Simulation summary

With DFT (PBEsol), we obtain for Ba3In3Ge20 (Pm-3n, no. 223) a mean atomic volume of 25 Å^3/atom.
With r2SCAN+rVV10, we obtain for KCu2O4 (C2/m, no. 12) a mean atomic volume of 15 Å^3/atom.
Calculations on HfGeTe (P4/nmm, no. 129) with DFT (r2SCAN) yield a mean atomic volume of 24 Å^3/atom. Experiment gives it a volume of 21.22 Å³/atom (diffraction).
Calculations on Na2RaSiO4 (P21/m) with DFT (r2SCAN) yield a mean atomic volume of 15 Å^3/atom.